Calculated properties

According to PBE, TiMoN (I41md) (+0.8% biaxial strain in the (001) plane) has an electronic DOS in a window of about ±0.2 eV centered on the Fermi energy of 0.843 states/eV per atom, an energy difference ΔE with respect to the unstrained lattice of 1.876 meV per atom and an average in-plane normal stress (+ tensile, − compressive) of 3.307 GPa.
At the PET-MAD-S 1.6 (machine-learned potential) level, NbTi2HfN4 (P2/m, no. 10) shows a heat of formation of -1.76 eV per atom.
At the PBEsol level, InCu2ScO4 (C2/m, no. 12) (+0.75% uniaxial strain along [001]) shows an effective mass of electrons of 0.51 mₑ.
According to rigid-ion Morse (force field), Sn2ZrBa3O9 (Cmmm, no. 65) has a K0 of 162 GPa.
At the PBE level, a freestanding sheet of ZnSn3O4 (remark: doubtful) shows an electron affinity (EA) of 2.73 eV.
According to PBEsol, CoFe7 (P2/m, no. 10) has an a-axis length of 2.420 angstrom, a lattice constant b of 3.949 angstrom, a lattice parameter c of 9.172 angstrom, a ρ_calc of 8.556 g/cm³, an average distance from each atom to its closest neighbor of 2.417 angstrom and a ∠(a, c) of the conventional cell of 95.11 deg.
According to PBE+D3(BJ), In4Se3S (P3m1, no. 156) has a cell volume per atom of 28.5 Å³/atom.
According to PBE, a freestanding sheet of ReVS4 has an ionisation energy of 5.63 eV.
At the HSE06 level, a freestanding sheet of BiSbTa2O4S4 shows a calculated band gap of 3.09 eV.
Experiment gives unstrained CdTe (F-43m) a volume of 34.01 Å³/atom (diffraction). At the PET-OMAD-S (machine-learned potential) level, zinc-blende CdTe (+1.2% biaxial strain in the (001) plane) shows a cell volume per atom of 34.5 Å³/atom.
At the PBEsol level, CdAuP3 (C2/m) (-3% biaxial strain in the (010) plane) shows a longest P–X distance (X = first-shell neighbor) of 2.576 angstrom and an out-of-plane strain normal to (010) of 2.322 %.
At the PBE+D3(BJ) level, ZrPtSe4 (P-3m1) shows a frequency of the lowest Γ-point optical mode (negative values denote imaginary frequencies) of 34.19 cm-1.
According to PBE, a freestanding sheet of WTaS4 has an electronic DOS in a window of about ±0.2 eV centered on the Fermi energy of 0.412 states/eV per atom.
According to PBE+D3(BJ), WNbSe2Te2 (P3m1, no. 156) (-2% biaxial strain in the (0001) plane) has an out-of-plane strain normal to (0001) of 1.010 %.
As measured, unstrained GeO2 (rutile, P42/mnm) has a band gap of 4.6 eV. According to PBE, rutile GeO2 (P4_2/mnm, no. 136) (-1% biaxial strain in the (001) plane) has a calculated min. direct gap of 1.280 eV.
At the r²SCAN level, GeTi3C3Sn (Pmmm, no. 47) shows a heat of formation of 0.06 eV per atom.
According to PBE, a sheet of SnScSbTe4 has an average distance from each atom to its closest neighbor of 3.011 angstrom, a distance between the outermost atomic planes of 10.86 angstrom, an a-axis length of 4.311 angstrom and a Sc-site bond length averaged over the 6 nearest neighbours of 2.984 angstrom.
At the PBEsol level, Ag2CdMnCl6 (R3) shows a highest spin magnetic moment among all atomic sites of 4.392 μ_B.
At the PBE+D3(BJ) level, PtTiSe4 (P2/m, no. 10) shows a cell volume per atom of 20.7 Å³/atom.
According to PBE0, MnKH3 (Pm-3m, no. 221) has a calculated band gap of 4.27 eV.
At the PBEsol level, CaCd2P2 (P-3m1) shows a frequency of the lowest Γ-point optical mode (negative values denote imaginary frequencies) of 76.12 cm-1.
As measured, Cu2O (Pn-3m) has a volume of 12.96 Å³/atom (diffraction). At the r²SCAN level, cuprite Cu2O shows a cell volume per atom of 12.8 Å³/atom.
According to PBEsol, GeSi3 (P3m1, no. 156) (-0.8% uniaxial strain along [0001]) has a calculated band gap of 0.23 eV.
According to rev-vdW-DF2, PdZrSe4 (P2/m, no. 10) has an a-axis length of 5.884 angstrom, a lattice constant b of 3.770 angstrom, a lattice parameter c of 6.117 angstrom, a ρ_calc of 6.289 g/cm³, an average distance from each atom to its closest neighbor of 2.599 angstrom and a ∠(a, c) of the conventional cell of 92.17 deg.
At the PBEsol level, AuCu3Ge4 (P2/m) shows a cell volume per atom of 16.1 Å³/atom.
According to PBE, Pb6OSe5 (C2/m) has a heat of formation of -0.58 eV per atom.
At the PET-OMAD-S (machine-learned potential) level, Ni4YB (P6/mmm, no. 191) (+3% uniaxial strain along [11-20]) shows a cell volume per atom of 12.1 Å³/atom.
According to rigid-ion Morse (force field), SnTi2Ba3O9 (Pmm2, no. 25) (+1.6% uniaxial strain along [100]) (remark: doubtful) has an energy difference ΔE with respect to the unstrained lattice of 1.641 meV per atom and a uniaxial stress (tension positive) of 2.443 GPa.
At the rigid-ion Morse (force field) level, Sn3SiO8 (P2, no. 3) (+3% uniaxial strain along [100]) shows a cell volume per atom of 11.1 Å³/atom.
At the optB88-vdW level, In4Sb3P (P-43m, no. 215) (remark: without LO-TO splitting) shows a top zone-centre optical mode of 262 cm-1.
According to r²SCAN, NiPd2Co (P3m1, no. 156) has an electronic DOS in a window of about ±0.2 eV centered on the Fermi energy of 1.085 states/eV per atom, an average Fermi velocity of 3.048 10⁵ m/s, a spin polarization P close to the Fermi level of -71.51 % and a highest spin magnetic moment among all atomic sites of 2.092 μ_B.
In the lab, ZnGeAs2 (I-42d) shows a transverse speed of sound of 2.73 km/s and a Debye temperature of 263 K (from elastic constants). At the PET-OMat-S (machine-learned potential) level, chalcopyrite ZnGeAs2 shows an elastic constant C44 of 47.47 GPa, a νH of 0.230, a longitudinal sound velocity vl (polycrystalline) of 4.606 km s⁻¹, a polycrystalline shear wave velocity of 2.728 km s⁻¹ and an elastic Debye temperature θD of 313.8 K.